DFT results

With LDA, we obtain for Ga₈NAs₄Sb₃ in P3m1 an electronic DOS in a window of about ±0.4 eV centered on the Fermi energy of 0.117 states/eV per atom.

With MACE-MPA-0 (machine-learned potential), we obtain for GeZn₂O₃ in P3m1 (remark: without LO-TO splitting) a highest Γ-point phonon frequency of 534 1/cm.

Calculations on HfZrTi₂S₈ in Pm (-2.4% biaxial strain in the (001) plane) with PBEsol yield a harmonic mean of the directional hole effective masses of 0.363 m_e, an elastic strain energy of 9.607 meV per atom and a mean in-plane stress σ∥ (positive = tensile) of -3.584 GPa.

Calculations on Ca₃P₂As₄I₄ in P3m1 with PBE yield a volume of 36 A^3/atom.

With PBE, we obtain for W₃NbO₈ in P2/m an E_f of -2.0 eV/atom.

With PBE+D3(BJ), we obtain for CaHBr in P4/nmm (remark: without LO-TO splitting) a highest Γ-point phonon frequency of 1022 1/cm.

Calculations on TaNbSi₂ in R-3m with r2SCAN yield a volume of 17 A^3/atom.

As measured, BiSbSe2Te (R3m) has a highest zone-centre phonon of 186.6 cm⁻¹ (5 K, polarised Raman scattering). Calculations on BiSbSe₂Te in R3m with LDA (remark: without LO-TO splitting) yield a highest Γ-point phonon frequency of 178 1/cm.

Calculations on PbGeSTe in R3m with rSCAN (remark: doubtful: it includes the strain energy of another functional's geometry) yield an E_f of -0.3 eV/atom.

With rev-vdW-DF2, we obtain for Ge₂As₂Te₅ in P-3m1 (at 1.5 GPa) a volume of 27 A^3/atom.

With LDA, we obtain for NaCuBr₂ in P4/mmm (remark: doubtful: the gap is so narrow that the bands may be inverted) a CBM effective mass of 0.21 m_e.

With rVV10, we obtain for CuSn₂ZnO₄ in P4mm (at 6 GPa) an electronic DOS in a window of about ±0.2 eV centered on the Fermi energy of 0.227 states/eV per atom.

Calculations on NaCl-type ZrAs with r2SCAN+rVV10 yield an elastic stiffness c44 of 39.78 GPa.

With PBE, we obtain for PrNi₂C₂ in Fddd a volume of 12 A^3/atom.

In experiments on Sb2S3 (stibnite, Pnma), the band gap is 1.72 eV. Calculations on Sb2S3 in R-3m with GW (G0W0@PBE) yield a calculated energy band gap of 0.4 eV.

With mBJ, we obtain for Mg₂SSe in R-3m (-2.4% biaxial strain in the (11-20) plane) a CBM effective mass of 0.37 m_e.

With PBE, we obtain for NdMnGa₄ in Cmcm a cell length a of 4.252 angstrom, a unit cell dimension b of 16.36 angstrom and a c of 6.486 angstrom.

With PBE, we obtain for HgPbSTe in P4/mmm (at 1.5 GPa) an average electron speed at the Fermi level of 6.466 10⁵ m/s.

Calculations on Sc₂AlP₃ in P-6m2 (at 2.5 GPa) with PET-OMAD-S (machine-learned potential) yield a volume of 17 A^3/atom.

With PBE, we obtain for TaSi₃C₄ in P3m1 (-1.6% uniaxial strain along [0001]) a volume of 11 A^3/atom.

With rev-vdW-DF2, we obtain for GeBr₄ in P-43m (+4.5% biaxial strain in the (001) plane) an elastic strain energy of 3.785 meV per atom and a mean in-plane stress σ∥ (positive = tensile) of 0.364 GPa.

With r2SCAN, we obtain for a 2D slab of PtSSe a cell length a of 3.618 angstrom, a unit cell dimension b of 6.270 angstrom, an average distance from each atom to its closest neighbor of 2.427 angstrom, a thickness t measured between outermost atomic centres of 2.652 angstrom, a smallest first-neighbour distance of selenium of 2.496 angstrom and a maximum distance from Se to its first-shell neighbors of 2.508 angstrom.

With LDA, we obtain for Ti₃Si₅C₈ in P-4 (on the lattice of Zr3Si5C8) (remark: doubtful) a harmonic mean of the directional hole effective masses of 1.742 m_e.

With PET-MAD-S 1.6 (machine-learned potential), we obtain for Ga₃Al₂As₄Sb in R3m (+1.6% biaxial strain in the (0001) plane) an elastic strain energy of 5.061 meV per atom and a mean in-plane stress σ∥ (positive = tensile) of 2.068 GPa.

Calculations on CsLiTaNbO6 in R3m with revPBE yield a volume of 15 A^3/atom.

With rVV10, we obtain for Bi2TeSe in P3m1 a volume of 34 A^3/atom.

With PBEsol, we obtain for AuAlTe₂ in P-3m1 a wavenumber of the lowest-lying optical phonon at the Brillouin zone centre (negative if imaginary) of 71.98 1/cm.

Calculations on ScS in Fm-3m (on the lattice of LaS) with r2SCAN yield an elastic stiffness c44 of 23.18 GPa and a νH of 0.067.

Calculations on SrCl₂ in Pnnm (on the lattice of CaCl2) with r2SCAN yield an average distance from each atom to its closest neighbor of 2.799 angstrom and an average Sr-site bond length (6 nearest neighbors) of 2.800 angstrom.

Calculations on TaWS₄ in P-3m1 (+2.4% biaxial strain in the (0001) plane) with PBE+D3(BJ) (remark: doubtful) yield an electronic DOS in a window of about ±0.4 eV centered on the Fermi energy of 0.325 states/eV per atom.

Calculations on Ga₃AlAs₄ in P3m1 (+1.5% biaxial strain in the (0001) plane) with GFN1-xTB (tight binding) yield an elastic strain energy of 3.880 meV per atom and a mean in-plane stress σ∥ (positive = tensile) of 1.661 GPa.

Calculations on WMn22B6 in F-43m with PBE yield a volume of 10 A^3/atom.